Simulation summary

crystal	symmetry	case	measured	functional	remark	result
LiMg4InSn	P4/mmm, No. 123	wavelength: 250, thickness: 10	-	PBEsol, from the optical spectrum	-	intraband plasma frequency 3.49 eV
CsSb3O4I2	P1, No. 1	-	-	r2SCAN	-	formation energy per atom -1.28 eV atom⁻¹
Ti3SiC2	P63/mmc, No. 194	-	volume 11.96 Å³/atom (diffraction)	r2SCAN	-	cell volume per atom 12.0 Å^3/atom
TlInSe2	R-3m, No. 166	-	TlInSe2 (I4/mcm): refractive index 3.26 (at 1150 nm, along c, Sellmeier fit to earlier ellipsometry data)	r²SCAN, of the electrons alone, at long wavelengths	-	refr. index 3.286; birefringence Δn 0.472
CuPt-ordered GaAlAs2	R3m	-	-	r2SCAN	-	magnetic moment per atom 0.00 μB per atom
Zn2SeS3	P21, No. 4	-	-	r²SCAN, of the electrons alone, at long wavelengths	-	refr. index 2.854; birefringence Δn 0.029
YSeCl	P21/m, No. 11	-	-	r²SCAN+D4	-	lowest optical phonon frequency ω_opt(Γ) 48 1/cm; highest Γ-point phonon frequency including LO–TO splitting 266 1/cm
Na23Ba6B30	P4mm	-	-	r2SCAN	the magnetic order is undecided	magnetic moment per atom 0.01 μB per atom